First-principles data

Al2NP (space group No. 156); r2SCAN (remark: without LO-TO splitting); highest zone-center phonon: 661 cm⁻¹
Ru-Ni-Al compound RuNiAl2 (space group No. 123), +0.8% [001] uniaxial strain; RPBE; volume: 13 Å³ per atom
GeSb2Se2Te2 (space group No. 44); PBEsol; longest distance from Sb to its first shell of neighbours: 3.189 Å
Ga3PAs2 (space group No. 156); PET-MAD-S 1.6+D3(BJ) (machine-learned potential); shear modulus (Hill average): 43.72 GPa; Young's modulus (Hill average): 108.6 GPa; elastic constant C11: 136.8 GPa; elastic constant C12: 41.05 GPa; elastic constant C13: 32.34 GPa; elastic constant C33: 146.6 GPa
SnGe (tin germanide) (space group No. 51), under +2.25% shear between [100] and [010]; PBE; lowest optical phonon at the zone centre (negative if imaginary): 48.55 cm⁻¹
CaSi2 (calcium silicide) (space group No. 191), at the lattice parameters of BaSi2; PBEsol (remark: doubtful); mean Fermi velocity: 7.484 10⁵ m/s
AgYS2 (silver yttrium sulfide) (space group No. 166), at the lattice parameters of NaYS2; HSE06@PBE; computed smallest direct gap: 3.704 eV
Ni-Al compound NiAl2 (space group No. 225); r2SCAN; lowest optical phonon at the zone centre (negative if imaginary): 279.9 cm⁻¹
Pd-Au compound PdAu (space group No. 166), +0.8% (0001) biaxial strain; PBE; volume: 17 Å³ per atom
Al2AsSb (space group No. 115), uniaxial [100] strain of -3%, laterally clamped; HSE06; computed smallest direct gap: 1.204 eV
perovskite-type Rh3LaB, +2.25% [001] uniaxial strain; PBEsol; computed band gap: 0.0 eV; vs observed: unstrained Rh3LaB (Pm-3m): band gap 0 eV (a metal, no gap)
Ni-Fe compound NiFe (space group No. 12), +1.5% (100) biaxial strain; PBE; lattice constant a: 8.264 Å; lattice constant b: 2.561 Å; lattice constant c: 4.455 Å; density: 8.208 g/cm³; mean distance to the nearest neighbour: 2.458 Å; shortest distance from Fe to its first shell of neighbours: 2.458 Å; vs observed: unstrained NiFe (tetrataenite, P4/mmm): density 8.28 g/cm³
Bi4Se3Te3 (space group No. 6); PBEsol; formation energy: -0.3 eV per atom
Sc2Se2Te, ultrathin sheet, under an in-plane biaxial strain of -0.75%; HSE03; computed smallest direct gap: 1.749 eV
HfZr2TiO8 (hafnium zirconium titanium oxide) (space group No. 21), -3% [100] uniaxial strain; PBEsol (remark: doubtful); hole mass (harmonic mean over directions): 3.230 m_e
Zn2SSe (space group No. 156), +1.5% (0001) biaxial strain; Stillinger-Weber (force field); volume: 22 Å³ per atom
Mo-Al-In compound Mo6AlIn (space group No. 200); SevenNet-l3i5 (machine-learned potential); lowest optical phonon at the zone centre (negative if imaginary): 110.0 cm⁻¹
CdInAlO4 (cadmium indium aluminum oxide) (space group No. 74), -1.2% (001) biaxial strain; PBE; electron effective mass: 0.21 electron masses
TaVN2 (tantalum vanadium nitride) (space group No. 25), -2% [100] uniaxial strain; PET-OMAD-S (machine-learned potential) (remark: without LO-TO splitting); highest zone-center phonon: 648 cm⁻¹
TaC (tantalum carbide) (space group No. 194), NiAs-type input structure; PBEsol; bulk modulus: 316 GPa; vs observed: TaC (rock salt, Fm-3m): bulk modulus 283 GPa (single crystal, from measured single-crystal elastic constants)
FeCdIn8 (space group C222), +5.4% shear strain between [010] and [100]; LAK; magnetic moment: 0.2 μB per atom
K2CuCl4 (potassium copper chloride) (space group No. 123), at the lattice parameters of K2PdCl4; r²SCAN+rVV10; largest spin moment on one atom: 0.554 μB
CrMnB8 (chromium manganese boride) (space group No. 12); PBEsol; formation energy: -0.3 eV per atom
FeSi-type RuSi (space group No. 198), uniaxial [111] strain of +3%, laterally clamped; HSE06@PBE (remark: doubtful: the step to a band edge, which was taken from another method's bands, may not hold here); computed smallest direct gap: 0.367 eV; vs observed: unstrained RuSi (P213): band gap 0.26 eV (electrical transport)
SiO2 (space group No. 180); MACE-MPA-0 (machine-learned potential); energy relative to the C2221 structure: 11.43 meV/atom
Ni4Gd3Si2P2 (space group No. 71); PBE+U; formation energy: -1.0 eV per atom
Au-Ni-Al compound AuNi6Al (space group No. 123); EAM (force field); elastic constant C44: 67.82 GPa; Poisson's ratio (Hill average): 0.337; longitudinal speed of sound in a polycrystal: 4.371 km/s; transverse speed of sound in a polycrystal: 2.169 km/s; elastic Debye temperature: 314.2 K
LaAlO3 (space group I4/mcm); PBE; lattice constant a: 5.387 Å; lattice constant c: 7.672 Å; density: 6.381 g/cm³; mean distance to the nearest neighbour: 2.042 Å; shortest distance from Al to another atom: 1.918 Å; vs observed: LaAlO3 (rhombohedral perovskite, R-3c): density 6.51 g/cm³
Rb4MoS4 (rubidium molybdenum sulfide) (space group No. 215); LDA; largest spin moment on one atom: 1.300 μB
HfSi3O8 (space group No. 156); r2SCAN; computed smallest direct gap: 5.052 eV
Au7GeSi (space group No. 156); PBE; density: 15.18 g/cm³; mean distance to the nearest neighbour: 2.706 Å; lattice constant a: 4.712 Å; lattice constant c: 8.418 Å; mean distance from the Au site to its 14 nearest neighbours: 3.084 Å
SnGe3Se3Te (space group No. 6); LDA (remark: doubtful); electron effective mass: 0.34 electron masses